Simulation summary

As measured, C (Fd-3m) has a C44 of 576.6 GPa (diamond, single crystal, natural isotopic composition (13C fraction 0.01105), Brillouin scattering).
Task: estimate the vdW-DF-cx result for diamond (carbon).
Answer: elastic stiffness constant C33 1053 GPa, elastic stiffness constant C44 564 GPa and elastic stiffness constant C66 564 GPa

Q: What does LDA give for AlB2-type ScB2 in P6/mmm?
A: The elastic stiffness constant C33 is 405 GPa, the elastic stiffness constant C44 is 205 GPa and the elastic stiffness constant C66 is 241 GPa.

Experimentally, SnCuRh2 (Fm-3m) has a = 6.146 Å (Heusler).
Task: estimate the PBE0 result for Heusler SnCuRh2 in #225.
Answer: unit-cell parameter a 6.143 Å

When MgO (Fm-3m) is measured, a = 4.2 Å (fcc).
Q: What does revTPSS give for periclase (magnesium oxide)?
A: The unit-cell parameter a is 4.226 Å.

Measurements on CuLa3O2S3 (Pnma) find a = 14.032, b = 3.934, c = 12.521 Å (diffraction, on the paper's own axes).
Task: estimate the BLYP result for CuLa3O2S3 in #62.
Answer: unit-cell parameter a 14.372 Å, cell parameter along the b axis 4.014 Å and unit-cell parameter c 12.863 Å

In experiments on EuTe (Fm-3m), the band gap is 2.0 eV (4f-5d, optical spectroscopy).
Task: estimate the r²SCAN+U, with Eu²⁺ and U = 5 eV result for rocksalt europium telluride (on the r2SCAN+rVV10 structure).
Answer: calculated energy band gap 0.7 eV

Task: estimate the MACE-MPA-0 (a learned potential that was trained on PBE), at its own relaxed structure and not DFT's result for ErSi (erbium monosilicide) in #63.
Answer: ΔHf -0.8 eV atom⁻¹

Q: What does r²SCAN give for LaPdBi in F-43m?
A: The ΔHf is -1.1 eV atom⁻¹.

Q: What does revPBE+D3 give for Ca3Cr2Si3O12 in Ia-3d (remark: in its own antiferromagnetic order)?
A: The magnetic moment is 0.0 μB/atom.

Task: estimate the r²SCAN0 result for intermetallic LuAg2 in #139.
Answer: ΔHf -0.3 eV atom⁻¹

Measurements on In2Te3 (F-43m) find a formation enthalpy of -47 kcal/mol (298 K).
Q: What does PBEsol give for In2Te3 in Imm2?
A: The ΔHf is -0.3 eV atom⁻¹.

Q: What does r²SCAN0 give for ilmenite-type magnesium titanate?
A: The highest Γ-point phonon frequency including LO-TO splitting is 854 cm^-1.